Computed values

When Nb5MoC3N3 in P3m1, No. 156 is calculated with SevenNet-l3i5 (machine-learned potential), the lowest optical phonon at the zone centre (negative if imaginary) is 65.81 cm⁻¹.
When manganese orthotellurate in R-3, No. 148 (uniaxially strained by +1% along [11-20]) is calculated with DFT (PBEsol), the theoretical band gap is 0.0 eV. In experiments on unstrained Mn3TeO6 (R-3), the band gap is 2.6 eV (powder, UV-vis diffuse reflectance).
We ran PBE+D3(BJ) on ordered W0.5Mo0.5S1.5Te0.5 in P3m1, No. 156 (under biaxial strain of -1.5% in the (0001) plane) and found that its strain normal to the (0001) plane is 0.525 %.
When barium sulphide in F-43m, No. 216 is calculated with r2SCAN meta-GGA, the volume is 44 Å³/atom. In the lab, BaS (Fm-3m) shows a volume of 32.58 Å³/atom (diffraction).
When a 2D slab of ordered W0.5Mo0.5S2 (biaxial strain ε∥ = -2%) is calculated with DFT (PBE), the energy relative to the unstrained cell is 13.41 meV/atom and the mean in-plane stress, positive in tension is -3.685 N/m.
When HfTi2TaSi4 in Pmmm, No. 47 is calculated with r2SCAN meta-GGA, the formation energy is -0.4 eV/atom.
When Sr3Ti2SnO9 in P4/mmm is calculated with r2SCAN meta-GGA (remark: doubtful: it includes the strain energy of another functional's geometry), the formation energy is -3.1 eV/atom.
When LiCaBi in F-43m, No. 216 is calculated with revPBE, the lowest optical phonon at the zone centre (negative if imaginary) is 155.3 cm⁻¹.